Calculated properties

Formula  Symmetry  Case  experiment  Method  Remark  Calculated smallest direct gap [eV]
cinnabar-type HgSe  P3121  -  HgSe (F-43m): band gap 0.0 eV (zero-gap material)  HSE06  -  1.325
Bi2Sb4Te9  Cm  sheet, 2 layers  -  LDA  -  0.523
Sb2Se2Te  R3m  -  -  HSE03  doubtful: the step to a band edge, which was taken from another method's bands, may not hold here  0.244
In3P2Sb  P3m1  (11-20) surface, 4.3-Å-thick slab  -  PBEsol  -  1.702
hexagonal La2O3  P-3m1  (0001) surface, 12.1-Å-thick slab  La2O3 (C-form, Ia-3): optical gap 5.6 eV (film, onset of strong absorption, UV absorption edge)  PBE+D3  -  4.141
KMgBi  -  (100) slab, ≈7-Å-thick layer with the outermost K substituted by Tl, indices in the ordered crystal's lattice basis  -  PW91  -  0.265
ZrSe2  P21/c  (100) surface, 12.8-Å-thick slab  bulk ZrSe2 (P-3m1): smallest direct gap 1.61 eV  HSE06  -  0.964
ordered W0.75Mo0.25S1.5Se0.5  Cm  -  -  HSE06@PBE  -  2.026